Computed values

Ta₃WMo₂ (space group No. 123) by DFT (PBEsol) => density of electronic states g(E) within roughly 0.2 eV on either side of the Fermi level 0.679 states/eV per atom
BaAuSn₃ (100) surface (space group No. 107), 7.5 Å film by hybrid DFT (HSE06) (remark: doubtful) => density of electronic states g(E) within roughly 0.2 eV on either side of the Fermi level 0.438 states/eV per atom
BaY2O4 (space group Fd-3m), neutral Y interstitial, 28-atom cell by DFT (PBEsol) (remark: doubtful) => net spin magnetization integrated over the cell 0.110 μ_B, largest on-site spin moment 0.010 μ_B
In₆AsSb₅ (space group No. 2), Si incorporated on the Sb sublattice (SiSb) (site 3 of 3), 1 in 10 by SevenNet-l3i5 (machine-learned potential) => substitutional energy 0.8 eV
YRh5SnP2 (space group P4/mmm), neutral N interstitial, 36-atom cell by DFT (LDA) => density of electronic states g(E) within roughly 0.4 eV on either side of the Fermi level 0.432 states/eV per atom
Cs₂RhF₄Cl₂ (space group No. 139), neutral missing Cl atom (VCl), 36-atom cell by HISS (remark: doubtful) => calculated max. energy gap near EF 1.853 eV
CsPb₂Cl₅ (space group No. 71) by PET-OMAD-S+D3(BJ) (machine-learned potential) => B0 27 GPa; vs observed: CsPb2Cl5 (tetragonal layered, I4/mcm): bulk modulus 13.1 GPa (single crystal, 300 K, high-pressure single-crystal X-ray diffraction)
As₂O₃ (space group No. 5), 2D sheet, 4 layers by HSE06+D3 => calculated electronic band gap 4.8 eV; vs observed: bulk As2O3 (phase not stated): band gap 4.0 eV